Calculated properties

Crystal, Space group, Case, Functional, Remark, Result, experimental value
C2Sn2Ti3, R-3m, -, r²SCAN, -, formation energy -0.66 eV/atom, -
Li6Ca3MgP2N8, P1, (10-1) surface, r²SCAN, may be polar, surface formation energy 1.07 J/m^2, -
Sn3Nb5O15, Cm, -, r²SCAN, -, crystal density 5.42 g/cm^3; decomposition energy ΔEd (compound minus competing phases) 78 meV/atom; cohesion energy 6.13 eV/atom; Fermi-level density of states 0.15 per eV per atom, -
O20Sb12Si, I23, -, r²SCAN, -, formation energy -1.48 eV/atom, -
Al2Ca3O12Si3, Ia-3d, -, "PBEsol ΔSCF, scaled to measurement", -, estimated lowest 4f→5d absorption energy of Ce³⁺ 2.65 eV, -
Ca2O4Sn, Pbam, -, HSEsol, -, calculated Eg^dir 4.67 eV; calculated band-gap energy (incl. SOC) 4.58 eV; crystal density 4.92 g/cm^3; decomposition energy ΔEd (compound minus competing phases) -26 meV/atom, band gap = 5.05 eV
Ge2La2NiRu, P-4m2, -, r²SCAN, -, average volume per atom 21.5 Å³/atom, -
C15 TaCo2, Fd-3m, dilute Cu solute, r²SCAN, -, solution energy of Cu 0.09 eV; E_sol(Cu) at the solubility limit 0.09 eV; ΔV per Cu atom -5.0 Å^3; ΔH_sol(saturation) − ΔH_sol(elemental reference) 0.00 eV, -